[B3PW91] orthorhombic perovskite KNbO3: calculated electronic band gap = 3.64 eV
[SOGGA11] C12H8AgN5O3 in C2, at 4.5 GPa: calculated electronic band gap = 1.23 eV
[r2SCAN-L] LiMgFeO3 in Imm2: net magnetization = 0.00 μ_B/atom
[HSE06] Ta2WMoN4 in P3m1 (remark: doubtful: it includes the strain energy of another functional's geometry): formation enthalpy = -0.75 eV/atom
[HSE06] MgSiO3 in P21/c, +2% biaxial strain in the (100) plane (remark: doubtful: the cell isn't fully relaxed): average volume per atom = 10.9 Å3/atom; vs lab value: unstrained MgSiO3 (Pbca): volume = 10.40 Å³/atom (diffraction)
[r2SCAN] Sc5PSe4 in I4/m, +1.6% uniaxial strain along [100], other dimensions held: average nearest-neighbor distance = 2.624 Å, shortest Sc–neighbor distance in the first coordination shell = 2.525 Å, longest Sc bond length in the first coordination shell = 2.972 Å
[r2SCAN+D3(BJ)] C16H4F6P2O2 in P-1: shear modulus (VRH average) = 5.93 GPa, VRH Young's modulus = 15.51 GPa, Poisson's ratio (Voigt–Reuss–Hill average) = 0.308
[HSE06] Cd2CuC10N4O8H14Cl4 in P-1: shear modulus (VRH average) = 6.89 GPa, VRH Young's modulus = 17.82 GPa, largest local magnetic moment (spin contribution) = 0.766 Bohr magnetons, Poisson's ratio (Voigt–Reuss–Hill average) = 0.293, isotropic aggregate VP = 3.267 km s⁻¹, polycrystalline transverse sound velocity = 1.766 km s⁻¹
[HSE06+D3] As2S3 in P-1, +1.5% uniaxial strain along [010], other dimensions held: calculated electronic band gap = 2.83 eV; vs lab value: unstrained As2S3 (amorphous): optical gap = 2.27 eV
[r2SCAN+SOC] CsBiSSe in R3m, -1.6% biaxial strain in the (0001) plane: ΔE vs. the undeformed cell = 3.387 meV/atom, mean in-plane normal stress in the tension-positive convention = -1.058 GPa
[HSE06+D3(BJ)] C12H9NOS2 in P21/c, at 1 GPa: average volume per atom = 10.0 Å3/atom; vs lab value: C12H9NOS2 (P21/c) at ambient pressure: volume = 11.04 Å³/atom (100 K, diffraction)
[PBEsol] Co2MnAl4 in I4mm (remark: not the ground state; doubtful): θD from the mean sound velocity = 515.6 K
[TM] ZrFePb2O6 in Fm-3m: net magnetization = 0.20 μ_B/atom
[SevenNet-l3i5 (machine-learned potential)] Zr3As4 in I-43d: shear modulus (VRH average) = 41.13 GPa, VRH Young's modulus = 112.2 GPa, single-crystal elastic constant C11 = 198.8 GPa, single-crystal elastic constant C12 = 107.5 GPa, single-crystal elastic constant C44 = 38.35 GPa, Poisson's ratio (Voigt–Reuss–Hill average) = 0.364
[CHGNet 0.3.0+D3(BJ) (machine-learned potential)] C22H18O2 in P-1, at 2 GPa (remark: doubtful: it relaxed to a cell whose proportions differ from the given one's by over 8%): lowest zone-center optical phonon frequency (negative if imaginary) = 33.90 cm^-1
[PBEsol] Cd4ZnHgSe5Te in Cm, -1.5% uniaxial strain along [001]: average volume per atom = 28.1 Å3/atom